Calculated properties

PtCr8 in I4/mmm, No. 139 by DFT (LDA) (remark: doubtful: it includes the strain energy of another functional's geometry) -> ΔEf 0.08 eV/atom
ScTe in P63/mmc by DFT (r2SCAN) -> cell volume per atom 25.4 A^3/atom [observed: volume = 24.71 Å³/atom (293 K, diffraction)]
CrV2WN4 in P3m1, P3m1 order with 9% unlike pairs by DFT-PBEsol -> DOS near EF (about ±0.4 eV) 0.531 states/eV per atom, total energy with respect to the P-6m2 configuration with 18% unlike-atom pairs 15.45 meV/atom
AuKCl4 in P2_1/c, No. 14 by optB88-vdW -> theoretical Eg 1.06 eV
GaZnAgSe3 in Cm, No. 8, +1% strain applied along the [010] axis by hybrid DFT (HSE06) -> theoretical Eg 1.06 eV
Ba2Cu2PBiO in Cm, No. 8 by DFT (r2SCAN) -> DOS near EF (about ±0.2 eV) 0.590 states/eV per atom
Zr2Y2S7 in C2/m, No. 12 by hybrid DFT (HSE06) -> theoretical Eg 2.57 eV
FePb2SbO6 in Fm-3m, No. 225 by LDA+U (remark: not the ground state) -> maximum local spin moment 4.172 Bohr magnetons
La2SiO5 in C2/c, -3% biaxial strain in the (001) plane by DFT-PBEsol -> CBM effective mass 0.73 m_0
ZrRhAgSn in F-43m by RPA@r2SCAN -> ΔEf -0.49 eV/atom
Ni2PdSn2 in P3m1, +0.5% biaxial strain in the (0001) plane by hybrid DFT (HSE06) -> DOS near EF (about ±0.2 eV) 0.321 states/eV per atom
ordered Ga0.125Al0.875P0.25As0.75 in Pm, No. 6 by OFR2 (remark: doubtful) -> CBM effective mass 0.34 m_0
C11b Cr2Al in I4/mmm, +1.5% uniaxial strain along [001], other dimensions held by hybrid DFT (HSE06) -> theoretical Eg 0.00 eV
Al4Ni2PtCo in I4mm, No. 107 by DFT-PBEsol -> wavenumber of the lowest-lying optical phonon at the Brillouin zone centre (negative if imaginary) 110.4 cm^-1
Ni2PdTiGe2 in P4mm, No. 99 by hybrid DFT (HSE06) (remark: without LO-TO splitting) -> highest-frequency Γ mode without LO–TO splitting 301 cm^-1
UAs in Pm-3m by DFT-PBEsol -> DOS near EF (about ±0.2 eV) 2.371 states/eV per atom, average band velocity magnitude at EF 1.381 10⁵ m/s, degree of spin polarisation around EF 81.23 %, shear modulus (VRH average) 32.22 GPa, polycrystalline Young's modulus (Hill) 88.22 GPa, second-order elastic constant C11 181.6 GPa